formula & symmetry & system & method & remark & result & experiment \\
\hline
CoPt2Ni5 & I4/mmm & -1.5% uniaxial strain along [001] & r2SCAN & - & volume 12 A^3/atom & - \\
TlYbF3 & Pm-3m & on the lattice of CsYbF3 & HLE17 & 4f levels left out & median optical excitation energy 9.599 eV & - \\
Nb3TiSi2Sn2 & P-3m1 & P-3m1 order with 20% unlike pairs & SCAN & - & density of electronic states g(E) within roughly 0.4 eV on either side of the Fermi level 0.507 states/eV per atom & - \\
D0a NbPt3 & - & +0.5% biaxial strain in the (100) plane & r2SCAN & - & a-axis length 4.571 Å; b 5.600 Å; c-axis lattice parameter 4.923 Å; crystallographic density D_x 17.87 g/cm^3; average nearest-neighbor distance 2.783 Å; minimum first-shell distance around Pt 2.769 Å & NbPt3 (Pmmn): a = 4.564, b = 5.534 Å (cell quoted from ICSD 645212, on the paper's own axes) \\